formula & symmetry & case & functional & remark & theoretical VBM–CBM gap [eV] & expt. \\
\hline
Bi$_2$Sb$_2$S$_3$Te$_3$ & Cm, no. 8 & - & DFT (PBE) & doubtful: the gap is so narrow that the bands may be crossed or inverted & 0.11 & - \\
WPb2 & P6222 & on the lattice of WSn2 & DFT (PBEsol) & - & 0.00 & - \\
NbTa & Pm$\bar{3}$m, no. 221 & - & rVV10 & - & 0.00 & - \\
rutile-type zirconia & - & - & DFT (r2SCAN) & - & 4.15 & ZrO2 (phase not stated): band gap 5.8 eV (gate oxide) \\
AsNbO$_4$ & Cmmm, no. 65 & - & hybrid DFT (HSE06) & - & 0.83 & - \\
MgAl & Fd$\bar{3}$m, no. 227 & - & AM05 & - & 0.00 & MgAl (phase not stated): band gap 0 eV (metallic, no gap) \\
TiGeN$_2$O & Cc, no. 9 & applied [001]–[100] shear of +0.75% & DFT (r2SCAN) & - & 2.96 & - \\
TiZrO4 & P-4m2 & - & DFT (r2SCAN) & - & 2.81 & TiZrO4 (alloy, Pbcn): band gap 3.65 eV (diffuse reflectance at room temperature) \\
GeSiO$_4$ & Cmmm, no. 65 & under biaxial strain of +1% in the (100) plane, other dimensions fixed & WC & - & 2.32 & - \\
SnSiC$_2$ & P6$_3$mc, no. 186 & applied [1$\bar{1}$00]–[0001] shear of +3% & revPBE & - & 1.22 & - \\
YGa$_5$ & P6/mmm, no. 191 & - & DFT (PBE) & - & 0.00 & - \\
GaAlN$_2$ & Cm, no. 8 & -1.2% (001) biaxial strain & HSE06@PBE & - & 4.11 & - \\
WZrS$_4$ & - & 2D slab, uniaxial strain of +1% in the sheet plane, transverse to the shortest primitive vector & GFN1-xTB (tight binding) & - & 0.35 & - \\
BaSrTi$_2$O$_6$ (BST50) & Fm$\bar{3}$m, no. 225 & - & DFT (PBEsol) & - & 1.81 & Ba0.5Sr0.5TiO3 (alloy, Pm-3m): optical gap 3.05 eV (film, spin-coated at 5500 rpm on Si, annealed at 850 C, Tauc plot from reflectance) \\
SnSSe & P2/m, no. 10 & ε = +3% along [001], all other strain components zero & PBE+D3(BJ) & - & 0.61 & SnSSe (alloy, P-3m1): band gap 1.59 eV (nanostructure, diffuse reflectance) \\
Ga$_2$O$_3$ (gallium oxide) & Cc, no. 9 & - & DFT (PBE) & - & 2.15 & Ga2O3 (C2/m): band gap 4.8 eV (approximate) \\
BaSrAl$_8$ & Cmmm, no. 65 & [100] axis strained uniaxially by +1.6% & DFT (r2SCAN) & - & 0.00 & - \\
BaZnFeH$_6$ & F$\bar{4}$3m, no. 216 & - & DFT (PBE) & - & 1.31 & - \\
Hf$_5$CN$_4$ & I4/mmm, no. 139 & ε = -4.5% along [110], all other strain components zero & DFT (PBE) & - & 0.00 & - \\
SiSn & P3m1 & +1% biaxial strain in the (11-20) plane & LAK & - & 0.00 & - \\
spinel tricobalt tetrasulfide & - & - & DFT (PBEsol) & - & 0.00 & - \\
cubic elpasolite Rb$_2$KVF$_6$ & - & - & DFT (PBE) & - & 0.00 & - \\
Sn$_3$SSe$_5$ & P3m1, no. 156 & ε = -4.5% along [0001], all other strain components zero & HSEsol & - & 0.78 & unstrained Sn3SSe5 (alloy, P-3m1): optical gap 1.41 eV (300 K, piezoreflectance) \\
CrVSe4 & Imma & at 2 GPa & DFT (PBE) & - & 0.00 & - \\